Calculated properties

Q: What does DFT-LDA give for monoclinic InN4ScY2 (space group Cm) (-0.75% uniaxial strain along [100])?
A: The effective mass of electrons is 0.37 m0.

Q: What does GGA-PBE give for tetragonal Al2Ni9Pd (space group P4/mmm) (-2% biaxial strain in the (001) plane)?
A: The lattice strain perpendicular to the (001) planes is 2.473 %.

Task: estimate the GGA-PBE result for CuInV2O6 (space group P4/mmm) (remark: doubtful).
Answer: magnetic moment 0.1 μB per atom

Q: What does SCAN give for tetragonal C2Ca3Hf3Pb2 (space group P-4m2)?
A: The electronic density of states near the Fermi level (within about 0.2 eV) is 0.530 states/eV per atom.

Q: What does GGA-PBE give for tetragonal B2Fe4MnP (space group I4/mcm)?
A: The highest spin moment of any atom is 2.170 μ_B.

Experimentally, Cl3CsPb (Pm-3m) has a shear modulus of 5.67 GPa (cubic perovskite, 323 K, Hill average of single-crystal constants, pulse ultrasonic elastic constants) and a C44 of 5.04 GPa (by ultrasound).
Q: What does GGA-PBE give for cubic Cl3CsPb?
A: The polycrystalline shear modulus in the Voigt-Reuss-Hill approximation is 9.37 GPa, the Hill Young's modulus EH is 24.60 GPa, the C11 is 49.30 GPa, the C12 is 8.12 GPa and the C44 is 5.18 GPa.

Q: What does GGA-PBEsol give for tetragonal CaF6Na2Zn (space group P4/mmm)?
A: The effective mass of electrons is 0.58 m0.

Task: estimate the PET-OMat-S (machine-learned potential) result for MgCo2O3 (space group P3m1).
Answer: polycrystalline shear modulus in the Voigt-Reuss-Hill approximation 39.71 GPa, Hill Young's modulus EH 107.3 GPa, C11 193.1 GPa, C12 93.67 GPa, C13 76.27 GPa and C33 205.6 GPa

Task: estimate the DFT-LDA result for monoclinic SnTe3Tl2 (space group C2/m) (remark: without LO-TO splitting).
Answer: ω_max(Γ) 195 cm⁻¹

Task: estimate the PET-OMAD-S (machine-learned potential) result for Ta3Nb2N5 (space group Amm2) (+0.5% biaxial strain in the (001) plane).
Answer: cell volume per atom 11 Å^3/atom

Task: estimate the PBE+D3(BJ) result for tetragonal Br4CdHg (space group P-4m2).
Answer: theoretical energy band gap 1.7 eV

Q: What does TASK give for TeI2 (space group P42/mnm)?
A: The effective mass of electrons is 1.01 m0.

Task: estimate the GGA-PBEsol result for orthorhombic AgIn4Ni6Pd (space group Pmm2) (+2.25% biaxial strain in the (001) plane).
Answer: electronic density of states near the Fermi level (within about 0.4 eV) 0.791 states/eV per atom

Task: estimate the GGA-PBE result for Fe9Ga2Si (space group I4/mmm).
Answer: cell volume per atom 12 Å^3/atom

Task: estimate the PBE+U result for tetragonal AgF6FeRb2 (space group I4/mmm).
Answer: highest spin moment of any atom 4.390 μ_B

Task: estimate the GGA-PBE result for Ti2VCo3Si3 (space group Amm2).
Answer: cell volume per atom 13 Å^3/atom

Task: estimate the MACE-MPA-0 (machine-learned potential) result for monoclinic B8Ta3V3 (space group Cm).
Answer: heat of formation -0.8 eV/atom

In the lab, unstrained SZn (4H, P63mc) shows a band gap of 3.85 eV.
Task: estimate the DFT-LDA result for 4H-SZn (space group P63mc) (+0.8% biaxial strain in the (10-10) plane).
Answer: theoretical energy band gap 2.3 eV

Task: estimate the PET-OMat-S (machine-learned potential) result for trigonal Al2As2GaP (space group P3m1) (+2% biaxial strain in the (0001) plane).
Answer: cell volume per atom 23 Å^3/atom

Task: estimate the GGA-PBEsol result for LiAg5Ge2 (space group Pm).
Answer: ⟨d⟩ from the Ge site to its 12 NNs 2.837 Å

Q: What does GGA-PBEsol give for rhombohedral Li2NbO6Ta (space group R-3)?
A: The heat of formation is -2.7 eV/atom.

Task: estimate the GLLB-SC result for rhombohedral N8Sn3Zr3 (space group R-3m).
Answer: theoretical lowest direct bandgap 3.411 eV

Task: estimate the GGA-PBEsol result for tetragonal GaGe (space group I-4m2) (on the lattice of SnGe).
Answer: avg. NN distance rNN 2.819 Å and ⟨d⟩ from the Ga site to its 6 NNs 2.898 Å

Q: What does MACE-MPA-0 (machine-learned potential) give for Cd2PdIn (space group F-43m) (remark: without LO-TO splitting)?
A: The ω_max(Γ) is 123 cm⁻¹.